compound & space group & case & functional & remark & result & measured \\
\hline
ordered Mg0.5Zn0.5O & Cm, no. 8 & uniaxial [001] strain of +4.5% & GGA-PBE & - & electron band mass 0.26 m_0 & - \\
hexagonal trisodium antimonide & P63/mmc, no. 194 & - & PBE+D3(BJ) & - & cell volume per atom 27.9 A^3/atom & volume = 29.48 Å³/atom (diffraction) \\
Ga2InLuO6 & P-3m1, no. 164 & - & MACE-MPA-0 (machine-learned potential) & - & cell volume per atom 12.0 A^3/atom & - \\
Zn5MgS6 & P3m1, no. 156 & - & PET-OMat-S (machine-learned potential) & - & heat of formation -0.91 eV atom⁻¹ & - \\
Ta2GeTe & Imm2, no. 44 & - & TPSS & - & near-Fermi-level density of states (DOS, window half-width ≈ 0.2 eV) 0.245 states/eV per atom; ⟨vF⟩ 3.811 10⁵ m/s & - \\
Sc2Ge2Te5 & P-3m1, no. 164 & (0001) biaxial strain, ε = -1% & rev-vdW-DF2 & - & cell volume per atom 28.2 A^3/atom & - \\
Fe4Ni3 & Immm & -1.2% biaxial strain in the (001) plane & MEAM (force field) & - & cell volume per atom 11.4 A^3/atom & - \\
wurtzite zinc monoxide & P63mc, no. 186 & (0001) biaxial strain, ε = -3% & B3LYP & - & calculated band gap 2.87 eV & unstrained ZnO (hexagonal, P63mc): band gap = 3.3 eV \\
TiZrSr2O6 & P4/mcc, no. 124 & - & GGA-PBEsol & doubtful & direction-averaged hole mass mh (harmonic mean) 2.163 m_0 & - \\
ordered YCl1.5Br1.5 & Pm, no. 6 & - & GGA-PBE & doubtful: it includes the strain energy of another functional's geometry & heat of formation -2.13 eV atom⁻¹ & - \\
WVSe4 & P-6m2 & - & GGA-PBEsol & - & calculated band gap 0.00 eV & - \\
Li6S2HI & C2 & +1.5% biaxial strain in the (001) plane & GGA-PBEsol & - & longest H–X distance (X = first-shell neighbor) 1.873 Å; lattice strain perpendicular to the (001) planes -1.380 % & - \\
SnSi3Ge4 & P-43m & -2% biaxial strain in the (001) plane & GGA-PBE & - & cell volume per atom 23.3 A^3/atom & - \\
Co3SnO4 & P3m1, no. 156 & - & GGA-PBEsol & - & calculated density 5.992 g/cm3; mean nearest-neighbour (NN) spacing 1.940 Å; unit-cell edge length a 3.148 Å; length of lattice vector c 11.61 Å; ⟨d⟩ from the Co site to its 4 NNs 1.907 Å & - \\
AlGaCu2O4 & P-3m1, no. 164 & - & HSE06 & - & calculated band gap 2.91 eV & CuAl0.5Ga0.5O2 (alloy, R-3m): band gap = 2.84 eV (optical absorption) \\
tungstia & Pm-3m, no. 221 & - & revTPSS & without LO-TO splitting & highest-frequency Γ mode without LO–TO splitting 574 cm^-1 & - \\